{"formula": "monoclinic SrP3(20-1)", "sg": "C2/m", "xc": "r²SCAN", "ionization potential (IP) [eV]": 3.0}
{"formula": "tetragonal In2SbSe", "sg": "P4/mmm", "xc": "r²SCAN", "ρ [g/cm3]": 6.74, "energy above the convex hull of competing phases [meV atom⁻¹]": 109, "E_coh [eV/atom]": 2.82, "N(EF) [per eV per atom]": 0.30}
{"formula": "tetragonal Nb4N5(130)", "sg": "I4/m", "xc": "r²SCAN", "surface energy σ [J m⁻²]": 1.4}
{"formula": "ZrGa2-type Al2Ti", "xc": "r²SCAN", "ρ [g/cm3]": 3.59, "energy above the convex hull of competing phases [meV atom⁻¹]": -16, "E_coh [eV/atom]": 4.42, "N(EF) [per eV per atom]": 0.36, "observed": "Al2Ti (I41/amd): density 3.512 g/cm³ (X-ray density)"}
{"formula": "LaScTe3", "sg": "Pnma", "xc": "HSE", "theoretical bandgap [eV]": 0.2}
{"formula": "orthorhombic Zr3C2N", "sg": "Immm", "xc": "r²SCAN", "magnetic moment per atom [μB/atom]": 0.0}
{"formula": "rhombohedral Mn3TeO6(10-11)", "sg": "R-3", "xc": "r²SCAN", "surface energy σ [J m⁻²]": 0.7}
{"formula": "Ti3O3N2", "sg": "Cmcm", "xc": "r²SCAN", "heat of formation [eV/atom]": -2.6}
{"formula": "Hg(OH)F", "sg": "P212121", "xc": "r²SCAN+rVV10", "magnetic moment per atom [μB/atom]": 0.0}
{"formula": "rhombohedral Mo6YSe8", "sg": "R-3", "xc": "r²SCAN", "heat of formation [eV/atom]": -0.8}
{"formula": "tetragonal InCu2Y2(211)", "sg": "P4/mbm", "xc": "r²SCAN", "surface energy σ [J m⁻²]": 1.2}
{"formula": "hexagonal Ti4GaN3(10-10)", "sg": "P6_3/mmc", "xc": "GGA-PBEsol", "surface energy σ [J m⁻²]": 2.1}
{"formula": "orthorhombic ZnMg2SeS2", "sg": "Cmc2_1", "case": "start: r²SCAN", "xc": "G0W0@r²SCAN", "G0W0-corrected r2SCAN minimum direct band gap [eV]": 4.56, "direct QP gap minus fundamental QP gap (G_0W_0 from r2SCAN) [eV]": 0.00}
{"formula": "Ba2SiS4", "sg": "P21/m", "case": "(011) surface", "xc": "r²SCAN+rVV10", "surface energy σ [J m⁻²]": 0.5}
{"formula": "monoclinic Ti2Sc2N3(31-1)", "sg": "C2/m", "xc": "r²SCAN", "H2O adsorption energy ΔE_ads in the molecular state from r2SCAN [eV]": -0.69}
{"formula": "MgZn3O4", "sg": "P-43m", "xc": "r²SCAN", "heat of formation [eV/atom]": -1.9}
{"formula": "Au8Sn3", "sg": "P-1", "case": "(010) surface", "xc": "r²SCAN", "vacuum work function [eV]": 4.7}
{"formula": "trigonal SnSb4Se7", "sg": "P-3m1", "xc": "HSE06+D3", "heat of formation [eV/atom]": -0.3}
{"formula": "monoclinic ZnNaKP2O7", "sg": "P2_1/c", "xc": "HSE", "theoretical smallest direct band-gap energy Eg,dir [eV]": 6.38}
{"formula": "hexagonal GaTa4C3", "sg": "P6_3/mmc", "xc": "a learned potential, on slabs that it relaxed and DFT didn't", "mean surface energy γ of the equilibrium morphology (slabs relaxed by ML force field, not by DFT) [J m⁻²]": 2.74, "relative area of the predominant {hkl} family on the equilibrium crystal shape (ECS), from MLIP-optimized slabs without DFT reoptimization [%]": 41, "flatness of the equilibrium crystal shape from slabs relaxed with a machine-learning potential rather than DFT": 1, "elongation of the equilibrium crystal shape from slabs relaxed with a machine-learned potential rather than DFT": 1.07, "Wulff shape sphericity (MLIP-relaxed slabs, no DFT relaxation)": 0.93}
{"formula": "tetragonal Zn3Y4Li(100)", "sg": "I4/mmm", "xc": "r²SCAN", "vacuum work function [eV]": 3.5}
{"formula": "TiNb4Mo3", "sg": "Pmmm", "xc": "revTPSS", "magnetic moment per atom [μB/atom]": 0.0}
{"formula": "rhombohedral LaHBrF", "sg": "R-3m", "xc": "PBEsol, at the ground state's structure", "estimated EC − E_5d(Ce³⁺) [eV]": 0.46}
{"formula": "tetragonal BeCN2", "sg": "I-4m2", "xc": "r²SCAN", "B0 [GPa]": 126}
{"formula": "orthorhombic ZnTbCsSe3(100)", "sg": "Cmcm", "xc": "band alignment in G0W0 (on r²SCAN's bands)", "remark": "4f levels left out", "G0W0 ionization potential [eV]": 5.84, "G0W0 electron affinity [eV]": 2.05}
{"formula": "monoclinic AlNi2CoSi5(310)", "sg": "C2/c", "case": "no spin", "xc": "r²SCAN", "vacuum work function [eV]": 4.9}
{"formula": "tetragonal YNaTe4", "sg": "P4/nbm", "xc": "r²SCAN+rVV10", "heat of formation [eV/atom]": -1.0}
{"formula": "triclinic PtC4O2N2H10Cl2", "sg": "P-1", "xc": "r²SCAN+rVV10", "atomic volume [Å³/atom]": 10, "observed": "volume 10.93 Å³/atom (100 K, diffraction)"}
{"formula": "zinc-blende CdTe", "sg": "F-43m", "xc": "r²SCAN", "ρ [g/cm3]": 5.66, "energy above the convex hull of competing phases [meV atom⁻¹]": -336, "E_coh [eV/atom]": 2.24, "observed": "density 5.85 g/cm³ (300 K), cohesive energy 2.2 eV per atom"}
{"formula": "triclinic V24Al7SbO72", "sg": "P-1", "xc": "r²SCAN", "ρ [g/cm3]": 2.90, "energy above the convex hull of competing phases [meV atom⁻¹]": 15, "E_coh [eV/atom]": 5.91}
{"formula": "Ba3Sr4O7", "sg": "R-3m", "xc": "HSE", "theoretical smallest direct band-gap energy Eg,dir [eV]": 4.05}
{"formula": "Ca3Zn3Ga8", "sg": "Immm", "case": "(001) surface", "xc": "r²SCAN", "vacuum work function [eV]": 3.5}